Computed values

[PET-MAD-S 1.6 (machine-learned potential)] Zn2MgSe3 in P6_3mc (remark: without LO-TO splitting): highest-frequency Γ mode without LO–TO splitting = 337 1/cm
[N12] MnAuCaSi2 in I-4m2 (remark: without LO-TO splitting): highest-frequency Γ mode without LO–TO splitting = 400 1/cm
[GGA-PBEsol] Al4Cu2NiRu in Pmmm (remark: without LO-TO splitting): highest-frequency Γ mode without LO–TO splitting = 408 1/cm
[r2SCAN meta-GGA] Co2WTa3 in Fmm2 (remark: without LO-TO splitting): highest-frequency Γ mode without LO–TO splitting = 353 1/cm
[DFT-LDA] ZrCuSiAs-type ZnLaAsO (remark: without LO-TO splitting): highest-frequency Γ mode without LO–TO splitting = 454 1/cm
[r2SCAN meta-GGA] GaBa2 in I4/mcm (remark: without LO-TO splitting): highest-frequency Γ mode without LO–TO splitting = 105 1/cm
[GGA-PBEsol] half-Heusler TaFeSb in F-43m, +1.6% biaxial strain in the (111) plane (remark: without LO-TO splitting): highest-frequency Γ mode without LO–TO splitting = 280 1/cm
[r2SCAN+D3(BJ)] In2TeS4 in C2/m, (001)-plane biaxial strain: -2.25%, cell clamped out of plane (remark: without LO-TO splitting): highest-frequency Γ mode without LO–TO splitting = 359 1/cm
[DFT-LDA] 1T-titanium(IV) sulfide, under +2.4% shear between [1-100] and [11-20] (remark: without LO-TO splitting): highest-frequency Γ mode without LO–TO splitting = 385 1/cm
[GGA-PBEsol] HfTiPd2W2 in Imm2, +1.5% uniaxial strain along [010] (remark: without LO-TO splitting): highest-frequency Γ mode without LO–TO splitting = 288 1/cm
[r2SCAN meta-GGA] ordered Mg0.25Zn0.75Se0.25Te0.75 in R3m (remark: without LO-TO splitting): highest-frequency Γ mode without LO–TO splitting = 268 1/cm
[HSE06 hybrid DFT] CoCN2 in P63/mmc, -1% biaxial strain in the (0001) plane (remark: without LO-TO splitting): highest-frequency Γ mode without LO–TO splitting = 2049 1/cm
[Hartree-Fock] Al3P2As in I-4m2 (remark: without LO-TO splitting): highest-frequency Γ mode without LO–TO splitting = 482 1/cm
[r2SCAN meta-GGA] Ni5Tl in Cmmm (remark: without LO-TO splitting): highest-frequency Γ mode without LO–TO splitting = 252 1/cm
[r2SCAN meta-GGA] pyrite-type silicon dioxide in Pa-3 (remark: without LO-TO splitting): highest-frequency Γ mode without LO–TO splitting = 832 1/cm [lab value: SiO2 (P42/mnm): highest zone-centre phonon = 966.2 cm⁻¹ (Raman)]
[r2SCAN meta-GGA] NiAu2Zn3 in P4/mmm (remark: without LO-TO splitting): highest-frequency Γ mode without LO–TO splitting = 214 1/cm
[r2SCAN+D3(BJ)] ZrTe (zirconium monotelluride) in P4/nmm, (001)-plane biaxial strain: +2.4%, cell clamped out of plane (remark: without LO-TO splitting): highest-frequency Γ mode without LO–TO splitting = 196 1/cm
[r2SCAN meta-GGA] HgMgCd4Se5Te in Cm (remark: without LO-TO splitting): highest-frequency Γ mode without LO–TO splitting = 282 1/cm
[r2SCAN meta-GGA] CuPdSrGe2 in I-4m2 (remark: without LO-TO splitting): highest-frequency Γ mode without LO–TO splitting = 206 1/cm
[r2SCAN meta-GGA] KAsF6 in R-3 (remark: without LO-TO splitting): highest-frequency Γ mode without LO–TO splitting = 677 1/cm [lab value: highest zone-centre phonon = 703 cm⁻¹ (powder, infrared absorption)]
[GGA-PBEsol] HgLi2SiSe2Te2 in Fmm2, under +1.2% shear between [010] and [100] (remark: without LO-TO splitting): highest-frequency Γ mode without LO–TO splitting = 401 1/cm
[GGA-PBEsol] ordered Ga0.5Al0.5BN2 in R3m, biaxially strained by +0.5% in the (0001) plane (remark: without LO-TO splitting): highest-frequency Γ mode without LO–TO splitting = 1144 1/cm
[r2SCAN meta-GGA] β-Ga2O3 in C2/m, -4.5% biaxial strain in the (001) plane (remark: without LO-TO splitting): highest-frequency Γ mode without LO–TO splitting = 778 1/cm [lab value: unstrained Ga2O3 (β, C2/m): highest zone-centre phonon = 766.7 cm⁻¹ (298 K, Ag(10), highest Raman-active mode)]
[SevenNet-l3i5+D3(BJ) (machine-learned potential)] MgCdZnTe3 in R3m (remark: without LO-TO splitting): highest-frequency Γ mode without LO–TO splitting = 249 1/cm
[r2SCAN meta-GGA] HfMgSiO5 in Cc, in the unit cell of MgTiSiO5 (remark: without LO-TO splitting): highest-frequency Γ mode without LO–TO splitting = 1057 1/cm
[r2SCAN meta-GGA] ordered ZnS0.6Te0.4 in C2, uniaxially strained by -1.5% along [010] (remark: without LO-TO splitting): highest-frequency Γ mode without LO–TO splitting = 311 1/cm
[PET-OMat-S (machine-learned potential)] GaZn2Ru in P6_3/mmc (remark: without LO-TO splitting): highest-frequency Γ mode without LO–TO splitting = 255 1/cm
[HISS] K4Na2PAs in P-6m2, on the lattice of K4Na2PSb (remark: without LO-TO splitting): highest-frequency Γ mode without LO–TO splitting = 165 1/cm
[PET-OMAD-S (machine-learned potential)] PbSnGe2 in Pmc2_1, biaxially strained by +0.8% in the (001) plane (remark: without LO-TO splitting): highest-frequency Γ mode without LO–TO splitting = 210 1/cm
[GGA-PBEsol] Li2O in Fm-3m (remark: without LO-TO splitting): highest-frequency Γ mode without LO–TO splitting = 537 1/cm [lab value: highest zone-centre phonon = 520 cm⁻¹ (antifluorite, powder, Raman spectroscopy)]
[rVV10] SrCaI4 in P2/m, -1% biaxial strain in the (100) plane (remark: without LO-TO splitting): highest-frequency Γ mode without LO–TO splitting = 190 1/cm
[r2SCAN meta-GGA] CuAgCoBr4 in I-4, -1.5% uniaxial strain along [110] (remark: without LO-TO splitting): highest-frequency Γ mode without LO–TO splitting = 233 1/cm